{"formula": "tetragonal strontium titanium trioxide", "xc": "GW (G0W0@r²SCAN)", "theoretical band gap [eV]": 3.50, "experiment": "band gap = 3.26 eV (perovskite, single crystal, 3 K, optical absorption)"}
{"formula": "Ac3Ru2O10", "sg": "C2/m", "xc": "HSE06", "theoretical band gap [eV]": 0.90}
{"formula": "sulvanite Cu3VS4", "sg": "P-43m", "case": "on the r2SCAN structure", "xc": "G0W0@r²SCAN, plus r²SCAN's shift by spin-orbit coupling", "theoretical band gap [eV]": 1.95, "experiment": "band gap = 1.55 eV (powder, optical spectroscopy)"}
{"formula": "monoclinic NiP2", "sg": "C2/c", "case": "on the r2SCAN structure", "xc": "G0W0@PBE", "theoretical band gap [eV]": 0.60, "experiment": "band gap = 0.5 eV (monoclinic, polycrystal, thermal gap, extrapolated to 0 K, resistivity versus temperature)"}
{"formula": "AcBa3Ir2O9", "sg": "P6_3/mmc, no. 194", "xc": "HSE06", "theoretical band gap [eV]": 0.73}
{"formula": "silver aluminum ditelluride (AgAlTe2)", "sg": "Pmn2_1, no. 31", "xc": "GW (G0W0@r²SCAN)", "theoretical band gap [eV]": 0.96, "experiment": "AgAlTe2 (I-42d): band gap = 2.3 eV"}
{"formula": "AcCeO8Pa2", "sg": "I-4m2, no. 119", "xc": "HSE06", "theoretical band gap [eV]": 1.78}
{"formula": "Br3ORb6", "sg": "R-3c, no. 167", "xc": "HSE06", "theoretical band gap [eV]": 0.65}